formula; symmetry; system; observed; method; remark; result
Zn₂CdO₃; Cmc2₁; biaxial ε_∥ = +1%, (001) plane; -; PBE+D3; -; calculated band-gap energy 0.29 eV
Sn₂SbAuSe₅; P3m1; -; -; DFT (r2SCAN); doubtful: it includes the strain energy of another functional's geometry; E_f -0.20 eV/atom
TaMo2; P-3m1; -; -; MACE-MPA-0 (machine-learned potential); -; volume 16.4 Å³ per atom
LiZn7; P-6m2; -; -; DFT (LDA); -; average DOS within approximately ±0.2 eV of the Fermi level 0.210 states/eV per atom
MgInAlO₄; R3m; uniaxial [1-100] strain of +1%; -; DFT (r2SCAN); -; volume 11.2 Å³ per atom
titanium orthosilicate; P6₃; using the GeSiO₄ cell parameters; -; DFT-PBE; doubtful; electron band mass 4.04 m_0
ordered GeS₀.₅Se₀.₅; Pmn2₁; -; -; DFT (LDA); without LO-TO splitting; top zone-centre optical mode 292 1/cm
stannous bromide; Pnma; biaxial ε_∥ = -3.6%, (001) plane; -; rev-vdW-DF2; -; "E_strained − E_unstrained 6.398 meV atom⁻¹; mean in-plane stress σ_∥ (positive = tensile) -0.858 GPa; harmonic mean of the directional hole effective masses 0.889 m_0"
ordered SnS₁.₂₅Se₀.₅Te₀.₂₅; Cm; biaxial ε_∥ = +0.75%, (001) plane; -; DFT (LDA); -; "average DOS within approximately ±0.4 eV of the Fermi level 0.154 states/eV per atom; E_strained − E_unstrained 0.658 meV atom⁻¹; mean in-plane stress σ_∥ (positive = tensile) 0.653 GPa"
Pb₃Zr₂S₇; I4/mmm; -; -; LAK; doubtful: it includes the strain energy of another functional's geometry; E_f -1.09 eV/atom
ordered Cd₀.₅Zn₀.₅Te; P3m1; uniaxial [1-100] strain of +1.6%; -; DFT-PBEsol; -; electron band mass 0.07 m_0
PbHgS₂; R-3m; -; -; MACE-MPA-0 (machine-learned potential); without LO-TO splitting; top zone-centre optical mode 221 1/cm
TiMoCoAl; Pmmm; +3% biaxial strain in the (010) plane, other dimensions held; -; DFT-PBE; -; "average DOS within approximately ±0.2 eV of the Fermi level 1.213 states/eV per atom; mean Fermi velocity ⟨v_F⟩ 2.756 10⁵ m/s; E_strained − E_unstrained 27.91 meV atom⁻¹; mean in-plane stress σ_∥ (positive = tensile) 10.22 GPa"
MnS₂O₆; P2₁/c; -; -; DFT (r2SCAN); -; net spin moment 0.00 Bohr magnetons per atom
Al8Se5S3; P3m1; -; -; PBE+D3(BJ); -; "mass per unit volume 3.151 g/cm³; average nearest-neighbor distance 2.400 Å; lattice constant a 3.660 Å; mean distance between the aluminum site and the 4 closest atoms 2.441 Å"
PdPb₂; I4/mcm; uniaxial [001] strain of +1.5%; unstrained PdPb2 (I4/mcm): volume = 22.95 Å³/atom (diffraction); DFT (r2SCAN); -; volume 23.8 Å³ per atom